DFT results

The (001) surface of MoCrSi2 in P21 (9.4 Å film) was studied in PBEsol, where its spin polarization P close to the Fermi level equals 22.70 %. Within PBE, PdAuSn8 in C222 is found to have a formation energy of -0.15 eV/atom. Within PBEsol, CoAl4 in R-3m is found to have an electronic density of states near the Fermi level (within about 0.4 eV) of 0.533 states/eV per atom, a spin polarization P close to the Fermi level of -15.93 % and a largest on-site spin moment of 0.659 μ_B. A (010)-oriented surface of Zr4CN3 in C2/m (8.1 Å thick layer) was studied in r2SCAN, where its calculated VBM–CBM gap equals 0.00 eV. Neutral Ru_Ir (site 1 of 2) in WRuIr2O8 in Pmmm (24-site supercell) was studied in PBE, where its mean radial shift ⟨Δr⟩ of the defect's first neighbours (negative if inward) equals 0.004 angstrom and its maximum displacement of a host atom from its unrelaxed position equals 0.058 angstrom. Within RPBE, a (11-20)-oriented surface of InY2AlN4 in P3m1 (7.2 Å thick layer) is found to have a calculated VBM–CBM gap of 1.40 eV. Cd_Al (6-fold site) in delta-Pd2Al3 (substitution level 1/18) was studied in LDA (remark: doubtful: it includes the strain energy of another functional's geometry), where its substitution energy equals 1.25 eV. Cs_Ba in Ba2NbTiO6 in P4/mmm (substitution level 1/6) was studied in PBE, where its unit cell dimension a equals 4.114 angstrom, its unit-cell edge length c equals 8.160 angstrom, its average nearest-neighbor distance at the 12-coordinate dopant site equals 2.959 angstrom and its atomic volume change ΔΩ/Ω_0 equals 1.296 %. The (010) surface of PbSi3CGe3 in Cm (11.5 Å film) was studied in PBEsol, where its surface energy σ equals 0.79 J m-2. A (010)-oriented surface of WMo2Si6 in Immm (7.8 Å thick layer) was studied in RPBE, where its electronic density of states near the Fermi level (within about 0.2 eV) equals 0.510 states/eV per atom. Within r2SCAN, K_Ba in Ba2CaWO6 (barium calcium tungsten oxide) in I4/m (substitution level 1/6) (remark: doubtful: it includes the strain energy of another functional's geometry) is found to have a substitution energy of 4.68 eV. Al5P2As2Sb in Imm2 was studied in r2SCAN, where its unit cell dimension a equals 4.026 angstrom, its unit cell dimension b equals 4.029 angstrom and its unit-cell edge length c equals 28.44 angstrom. ordered W0.125Mo0.875N in Cm was studied in r2SCAN, where its electronic density of states near the Fermi level (within about 0.4 eV) equals 0.358 states/eV per atom. SiGeN2O in Cc was studied in PBE, where its static dielectric constant κ equals 7.0. A (100)-oriented surface of MgSiO3 (magnesium metasilicate) in C2/m (10.3 Å thick layer) was studied in PBEsol, where its electron affinity (EA) equals 3.31 eV. Neutral v_Si in ordered RuGe0.25Si0.75 in R3 (32-atom cell, μ_i = μ_i(pure element)) was studied in PBEsol, where its formation energy equals 3.24 eV. Within MACE-MPA-0 (machine-learned potential), NaLaZr2O6 in I-42m is found to have an average volume per atom of 14.0 Å^3/atom. Y2Sc2InN5 in R3m was studied in PET-MAD-S 1.6 (machine-learned potential), where its bulk elastic modulus equals 169 GPa. Within PBEsol, a slab cut parallel to the (10-10) plane of TiReSi (roughly 8 angstroms thick, using the ordered phase's crystallographic axes, outermost rhenium atoms replaced by tungsten) is found to have an electronic density of states near the Fermi level (within about 0.2 eV) of 0.887 states/eV per atom. Within PBEsol, a (110)-oriented surface of beta1-NiZn in P4/mmm (5.7 Å thick layer) is found to have a work function φ of 4.63 eV. Within PBE, the (0001) surface of Ti3S4 in P63/m (6.7 Å film) (remark: doubtful: it includes the strain energy of another functional's geometry) is found to have a surface energy σ of 0.93 J m-2. Within PBEsol, the (10-10) surface of CoNi2Al3 in P-3m1 (14.0 Å film) is found to have an electronic density of states near the Fermi level (within about 0.2 eV) of 0.617 states/eV per atom. Within PBE, a (0001)-oriented surface of beta-tritin tetranitride (3.4 Å thick layer) is found to have a calculated VBM–CBM gap of 1.40 eV. When bulk Sn3N4 (γ, spinel, Fd-3m) is measured, the band gap is 1.55 eV. Within PBEsol, Co_B (site 1 of 2) in LaB2O4Cl in P-1 (substitution level 1/8) is found to have a total spin moment per cell of 4 μ_B and a largest on-site spin moment of 2.498 μ_B. Within LDA+SOC, a free-standing 2D crystal of 3R-tungsten(IV) sulfide in R3m (1L) is found to have a calculated VBM–CBM gap of 1.58 eV. In the lab, WS2 (R3m) shows a band gap of 2.38 eV (nanostructure, 1 layer, 295 K, scanning tunnelling spectroscopy). Within PBE, ordered Hf0.5Zr0.5O2 in Pc is found to have an average distance d_avg from Hf to the 7 nearest atoms of 2.158 angstrom and an average distance d_avg from Zr to the 7 nearest atoms of 2.178 angstrom. Within SevenNet-0 (machine-learned potential), a (100)-oriented surface of CaBe2Ge2 in P4/nmm (8.1 Å thick layer) is found to have a surface energy σ of 0.67 J m-2. BaTeS2 in P-421m was studied in PBE, where its average volume per atom equals 27.7 Å^3/atom. YScAl2N4 in Pmm2 was studied in PBE (remark: doubtful), where its ⟨ε_∞⟩ equals 8.158 and its static refractive index n(0) averaged over directions equals 2.856. Within PBEsol+D3(BJ), a (110) film of BaCl2 (about 10 Å thick, with Ca for the outermost Ba) is found to have an electron affinity (EA) of 2.22 eV. A sheet of Bi4Sb4Se3STe8 was studied in HSEsol (remark: doubtful: it includes the strain energy of another functional's geometry), where its E_mix (reference: BiSbSeTe2 and BiSbSTe2 sheets of the same type) equals -0.069 meV per atom. HfZrGe2Si2N8 in Pm was studied in PBEsol, where its directionally averaged hole effective mass (harmonic mean) equals 1.496 mₑ.